Computed values

[DFT (r2SCAN)] Lu8Y7TiO18(O2)7 (space group P1), (1-11) surface: specific surface energy = 1.07 J/m2
[r²SCAN+rVV10] BCsLi₂S₃ (space group Pnma, No. 62): shear modulus = 13 GPa, modulus of elasticity = 33 GPa
[hybrid DFT (HSE06)] AlNbO₄ (space group I4₁md, No. 109): volume = 10.2 Å^3/atom
[r²SCAN+rVV10] MgTe (space group Fm-3m): shear modulus = 35.3 GPa, modulus of elasticity = 86.2 GPa
[DFT (r2SCAN)] GaLaOS₂ (space group Pbcm, No. 57): density ρ = 5.16 g/cm3, energy above the convex hull of competing phases = 13 meV per atom, cohesive energy per atom = 5.26 eV per atom
[DFT (r2SCAN)] AlGa₃Ti₂(116) surface (space group I4̄m2, No. 119), slab: large: adsorption energy E_ads of F at the r2SCAN level = -1.774 eV
[r²SCAN+rVV10] Ba2MnTe3 (space group Pnma): calculated band gap E_g = 1.57 eV
[DFT (r2SCAN)] Ni2TaGa (space group Fm-3m), (211) surface, no spin: specific surface energy = 2.27 J/m2
[DFT (r2SCAN)] AsKZn (space group P6₃/mmc, No. 194): volume = 26.2 Å^3/atom; vs expt.: volume = 26.43 Å³/atom (diffraction)
[DFT (r2SCAN)] Sc2OsZn (space group Fm-3m), (331) surface: specific surface energy = 1.71 J/m2
[DFT (r2SCAN)] IrO₅Sr₂(100) surface (space group Pnma, No. 62): specific surface energy = 0.82 J/m2
[r²SCAN+rVV10] Pb₂STe(101̄7) surface (space group R3̄m, No. 166): specific surface energy = 0.44 J/m2
[DFT (r2SCAN)] CdIn₂Pd₂(112̄0) surface (space group P3̄m1, No. 164) (remark: on (11−20), S next to Cd, H to Pd): energy barrier for H₂S dissociation from the molecularly adsorbed state (r²SCAN) = 0.26 eV, r2SCAN TS energy for H₂S dissociation relative to the gas-phase molecule and clean surface = -0.022 eV
[DFT (r2SCAN)] B₆Ni₂₁Y₂ (space group Fm3̄m, No. 225), no spin: density ρ = 8.27 g/cm3, cohesive energy per atom = 5.24 eV per atom, density of states at the Fermi energy = 0.543 per eV per atom
[DFT (r2SCAN)] GeHfTe₃ (space group Pnma, No. 62): heat of formation = -0.59 eV per atom
[r²SCAN+rVV10] As₂BaP (space group C2/m, No. 12): hydrogenic acceptor binding energy = 43.5 meV, effective Bohr radius of a hydrogenic acceptor = 11.1 Å, donor level depth E_C − E_D (hydrogenic model) = 40.7 meV, a_B* of a hydrogen-like donor = 11.8 Å, static dielectric constant for point-charge screening = 14.6